- spinel Y2CdS4 (Fd-3m): TASK calculated band-gap energy 2.34 eV
- BiS2 (C2/m): DD-r2SCANH with spin-orbit coupling calculated band-gap energy 1.25 eV [experiment: band gap = 1.1 eV (monoclinic high-pressure phase, powder, UV-Vis-NIR spectroscopy)]
- N8O16MoAs7F48 (P-1): HSE06 calculated band-gap energy 2.32 eV
- MoMgCa2O6 (P2_1/c): HSE06 calculated band-gap energy 3.94 eV
- MgSi2O5 (P-1): HSE06 calculated band-gap energy 6.92 eV
- antimonselite (Sb2Se3): DD-RSH-CAM with spin-orbit coupling calculated band-gap energy 1.26 eV [experiment: band gap = 1.2 eV (orthorhombic)]
- Zn7MgSe8 (F-43m): HSE06 calculated band-gap energy 2.42 eV
- Ta2PrN4 (Cmcm): r2SCAN (remark: 4f levels left out) calculated band-gap energy 0.00 eV
- InSbS (C2/m): HSE06 calculated band-gap energy 1.41 eV
- Cs3OCl (Pnma): HSE06 calculated band-gap energy 3.06 eV
- Pt7Sn8TcS8 (P1): r2SCAN calculated band-gap energy 0.28 eV
- Hf7ZrO16 (Fm-3m): r2SCAN0 calculated band-gap energy 6.33 eV
- BaCsAsS4 (Pnma): HSE06 calculated band-gap energy 2.88 eV [experiment: band gap = 2.91 eV (orthorhombic, TlEuPS4 type, powder, 300 K, UV-vis diffuse reflectance)]
- Zn5Se4S (I-4): G0W0 with spin-orbit coupling calculated band-gap energy 2.74 eV [experiment: ZnS0.2Se0.8 (P63mc): band gap = 2.84 eV (nanostructure, UV-vis absorption edge)]
- Rh8MgK7Rb16Cl48 (Cm): HSEsol calculated band-gap energy 2.16 eV
- Rb6OBr4 (R-3c): HSE06 calculated band-gap energy 2.79 eV
- MoZn3N4 (Pmn2_1): r2SCAN calculated band-gap energy 2.46 eV
- HfGe2F8 (C2/m): HSE06 calculated band-gap energy 6.09 eV
- SnZnK2Te4 (I-42m): HSE06 calculated band-gap energy 1.35 eV
- LiFe2F6 (P42nm): r2SCAN+U calculated band-gap energy 0.95 eV
- HgZn7Ge8Te8O48 (P312): PBE0 calculated band-gap energy 4.26 eV
- cubic perovskite SnSrO3: HSE06 calculated band-gap energy 3.27 eV [experiment: SnSrO3 (Pnma): optical gap = 3.88 eV (298 K, direct allowed, undoped sample, UV-visible absorption)]
- Mn2Ti (P6_3/mmc): r2SCAN calculated band-gap energy 0.00 eV
- ZnTe (F-43m): an optimally tuned hybrid with spin-orbit coupling calculated band-gap energy 2.26 eV [experiment: band gap = 2.2 eV (approximate)]
- FeY20Si11 (Amm2): r2SCAN calculated band-gap energy 0.00 eV
- AlSmSrO4 (I4mm): DD-r2SCANH (remark: 4f levels left out) calculated band-gap energy 6.04 eV
- WDyO4 (P2/c): HSE06+D3 (remark: 4f levels left out) calculated band-gap energy 1.48 eV
- BiAgRb2Cl6 (Fm-3m): HSE06 calculated band-gap energy 2.72 eV
- Cd4Te2SeS (I-42m): DD-RSH-CAM with spin-orbit coupling calculated band-gap energy 1.53 eV
- Zn16ZrGe15As8P24 (P1): r2SCANh calculated band-gap energy 1.56 eV
- Ba3GeO5 (I4/mcm): HSE06 calculated band-gap energy 4.58 eV
- Nb2CaO6 (Pmma): HSE06 calculated band-gap energy 3.70 eV